DFT results

crystal  space group  case  method  remark  top optical phonon [cm-1]  lab value
cubic W3Nb  Pm-3m  -  DFT-PBE  without LO-TO splitting  222  -
cubic HgS2  Pa-3  -  DFT-PBE  without LO-TO splitting  471  -
tetragonal TlAlF4  P4/mmm  uniaxially strained by +1.5% along [001]  DFT-PBEsol  without LO-TO splitting  629  -
rhombohedral GeSi3  R3m  at a pressure of 1 GPa  GFN1-xTB (tight binding)  without LO-TO splitting  453  Si0.75Ge0.25 (diamond-type random alloy, Fd-3m): highest zone-centre phonon 502 cm⁻¹ (film, 300 K, Raman scattering)
hexagonal TaNbN2  P-6m2  -  PET-OMat-S (machine-learned potential)  without LO-TO splitting  646  -
In3Ga2PAs4  R3m  -  PET-OMat-S (machine-learned potential)  without LO-TO splitting  305  -
trigonal Cu2ScAlO4  P-3m1  -  rigid-ion Morse (force field)  without LO-TO splitting  918  -
tetragonal WMoCuAl5  P4/mmm  -  SevenNet-0 (machine-learned potential)  without LO-TO splitting  260  -
HgSb3  Pm-3m  -  DFT (LDA)  without LO-TO splitting  81  -
tetragonal MgZnCl4  I4_1/amd  -  PET-MAD-S 1.6 (machine-learned potential)  without LO-TO splitting  277  -
CuGaCl4  P2/m  -  PET-OMAD-S+D3(BJ) (machine-learned potential)  without LO-TO splitting  308  -
VW2Ge3Si3  Cm  -  PET-MAD-S 1.6 (machine-learned potential)  without LO-TO splitting  418  -
rhombohedral LaLuSc2O6  R3  -  MACE-MPA-0 (machine-learned potential)  without LO-TO splitting  581  -
tetragonal BaTiO2S  P4/mmm  -  PBE+U  without LO-TO splitting  361  -
tetragonal Gd2O2Te  I4/mmm  -  DFT-r2SCAN  without LO-TO splitting  492  -
cubic NiAs2  Fm-3m  uniaxially strained by +1.5% along [110]  DFT-PBE  without LO-TO splitting  174  -
rock-salt LiI  -  at a pressure of 3 GPa  PET-OMat-S (machine-learned potential)  without LO-TO splitting  190  LiI (Fm-3m): highest zone-centre phonon 144 cm⁻¹ (film, far-infrared transmission)
zinc-blende InP  F-43m  -  DFT (LDA)  without LO-TO splitting  302  highest zone-centre phonon 308.2 cm⁻¹ (zincblende, 4.2 K, quoted from earlier work)
cubic RuPb2TaO6  Fm-3m  -  SevenNet-l3i5 (machine-learned potential)  without LO-TO splitting  824  -
triclinic SiGe  P1  at a pressure of 10 GPa  DFT-PBE  without LO-TO splitting  504  Si0.5Ge0.5 (diamond-type random alloy, Fd-3m): highest zone-centre phonon 490 cm⁻¹ (film, 300 K, Raman scattering)
trigonal LiBS2  P3m1  -  SevenNet-l3i5 (machine-learned potential)  without LO-TO splitting  831  -
tetragonal TiNbMo2O10  P4mm  -  PET-OMat-S (machine-learned potential)  without LO-TO splitting  826  -
CdZnSe2  P3m1  on the lattice of CdZnS2  Stillinger-Weber (force field)  without LO-TO splitting  357  -
orthorhombic CoNi2AgAl4  Pmmm  -  SevenNet-l3i5 (machine-learned potential)  doubtful: it relaxed to a cell whose proportions differ from the given one's by over 8%; without LO-TO splitting  374  -
normal spinel Mg2TiO4  -  -  DFT-PBEsol  without LO-TO splitting  766  Mg2TiO4 (alloy, Fd-3m): highest zone-centre phonon 728 cm⁻¹ (Raman spectroscopy)
Ga2TeSe  -  nanosheet, uniaxially strained in-plane by +1%, normal to a shortest lattice vector  DFT-PBEsol  without LO-TO splitting  295  -
orthorhombic AgCo3  Pmmm  -  DFT-PBEsol  without LO-TO splitting  268  -
trigonal Hg4S3Te  P3m1  -  PET-MAD-S 1.6 (machine-learned potential)  without LO-TO splitting  271  -
chalcopyrite AgAlSe2  I-42d  +1.5% biaxial strain in the (110) plane  PBE+D3(BJ)  without LO-TO splitting  356  -
CuBiO3  R-3c  -  SevenNet-l3i5 (machine-learned potential)  without LO-TO splitting  497  -
AlB2-type NbB2  P6/mmm  uniaxially strained by -2% along [0001]  SevenNet-l3i5 (machine-learned potential)  without LO-TO splitting  780  -
rhombohedral Sb3AsSe3  R3m  -  DFT-PBEsol  without LO-TO splitting  232  -